rutile GeO2 (P42/mnm), +1.5% biaxial strain in the (001) plane by PBE -> volume per atom 10 A^3/atom [lab value: unstrained GeO2 (P42/mnm): volume 9.20 Å³/atom (diffraction)]
Au (#225), [001] axis strained uniaxially by -1.6% by PBE -> volume per atom 18 A^3/atom [lab value: unstrained Au (Fm-3m): volume 16.88 Å³/atom (293 K, diffraction)]
BaFe2ZrO6 (P4/mmm) by r2SCAN -> volume per atom 11 A^3/atom
rhombohedral BaTiO3, biaxially strained by +3% in the (0001) plane by PBEsol -> volume per atom 14 A^3/atom [lab value: unstrained BaTiO3 (R3m): volume 12.83 Å³/atom (diffraction)]
InAlAsSb (P-4m2) by PBEsol+D3(BJ) -> volume per atom 28 A^3/atom
LaCuSn (#194) by PET-OMat-S (machine-learned potential) -> volume per atom 25 A^3/atom
willemite-II Si3N4 (#220), external pressure of 15 GPa by rSCAN -> volume per atom 9 A^3/atom [lab value: Si3N4 (P63/m) at ambient pressure: volume 10.39 Å³/atom (150 K, diffraction)]
CsCu2Br3 (#63), external pressure of 3 GPa by vdW-DF2 -> volume per atom 29 A^3/atom [lab value: CsCu2Br3 (Cmcm) at ambient pressure: volume 29.52 Å³/atom (diffraction)]